- corundum-type Ga2O3, ε = +2% along [0001], all other strain components zero: PBEsol electron band mass 0.22 m₀; vs measured: Ga2O3 (alpha (corundum, rhombohedral), R-3c): electron mass = 0.297 m_e (film, in the basal plane, infrared ellipsometry)
- trigonal PbHgSSe in P3m1: PBE (remark: doubtful: the gap is so narrow that the bands may be inverted) electron band mass 0.10 m₀
- NaCl-type SrSe, -1.2% uniaxial strain parallel to [001]: PBE+D3(BJ) (remark: doubtful) electron band mass 0.38 m₀
- monoclinic ZnCd3Se4 in Pm, ε = +2.4% along [100], all other strain components zero: r2SCAN electron band mass 0.10 m₀
- rhombohedral CdPbS2 in R3m: PW91 electron band mass 0.73 m₀
- β-TaNO in P21/c: PBEsol electron band mass 0.79 m₀
- trigonal AlGaYN3 in P3m1, lattice parameters set to InGaAlN3 values: PBEsol electron band mass 0.21 m₀
- HgMg5Te6 in Cm: SCAN electron band mass 0.20 m₀